Computed values

formula; symmetry; method; remark; incompressibility [GPa]; measured
Al4As3P; P-43m; GFN1-xTB (tight binding); -; 68; -
Rb2SnI6; Fm-3m; PET-OMAD-S (machine-learned potential); -; 12; -
ruthenium molybdenum iridium silicide (RuMoIr2Si8); P2/m; PET-OMAD-S (machine-learned potential); doubtful: it relaxed to a cell whose proportions differ from the given one's by over 8%; 129; -
alpha-tungsten; -; PET-OMat-S (machine-learned potential); -; 293; bulk modulus 323.2 GPa (bcc)
Co9Cu intermetallic; Amm2; EAM (force field); -; 182; -
Pt3CuAl4 intermetallic; R3; DFT-PBEsol; -; 182; -
aluminum scandium oxide (AlScO3); R32; SevenNet-l3i5 (machine-learned potential); -; 196; AlScO3 (Pnma): bulk modulus 218 GPa (isothermal equation of state from diffraction to 5.2 GPa)
indium aluminum oxide (InAlO3); R3c; DFT (r2SCAN); -; 191; -
RbCsBrI; I4/mmm; DFT-PBEsol; -; 15; -
zinc-blende AlAs; F-43m; GFN1-xTB (tight binding); -; 67; bulk modulus 77 GPa (zincblende)
ruthenium nickel silicide (RuNiSi2); P21; MACE-MPA-0+D3(BJ) (machine-learned potential); -; 240; -
B6AsN5; P31m; DFT-PBEsol; -; 305; -
Y2Sc3N5; Immm; PET-MAD-S 1.6 (machine-learned potential); -; 167; -
Ru2CoCuAl8; P4/mmm; PET-OMat-S (machine-learned potential); -; 114; -
SnGe4STe4; R3m; PET-MAD-S 1.6 (machine-learned potential); -; 30; -
HfGeSi4N8; Pm; GFN1-xTB (tight binding); -; 155; -